Ti3SiO8 in R-3 (on the lattice of Sn3SiO8) was studied in DFT (PBEsol), where its calculated E_gap equals 1.2 eV. Measurements on In0.5Ga0.5N (alloy, wurtzite, P63mc) find a band gap of 1.75 eV (film, 295 K, optical absorption). Within revPBE, InGaN2 in Cm is found to have a calculated E_gap of 0.5 eV. Experimentally, Ga0.75Al0.25As (alloy, F-43m) has a band gap of 1.81 eV (film, 300 K, direct, reflectivity). Within DFT (PBEsol), ordered Ga₀.₇₅Al₀.₂₅As in Amm2, #38 (at 1.5 GPa) is found to have a calculated E_gap of 0.8 eV. ScTe₂Sb₃Se in R3m, #160 (under biaxial strain of -3% in the (10-10) plane, other dimensions fixed) was studied in DFT-LDA, where its calculated E_gap equals 0.0 eV. Within r2SCAN meta-GGA, an atomically thin sheet of Nb₂Se₂STe (in-plane uniaxial ε = +2%, ⊥ shortest lattice translation) is found to have a calculated E_gap of 0.0 eV. Within SCAN, TaSbO₅ in I4mm, #107 is found to have a calculated E_gap of 2.3 eV. Within GLLB-SC, Ba2SrSi6N2O12 in P3 (at 6 GPa) is found to have a calculated E_gap of 8.4 eV. Within HSE06 hybrid DFT, YAlN2 in R-3m is found to have a calculated E_gap of 1.3 eV.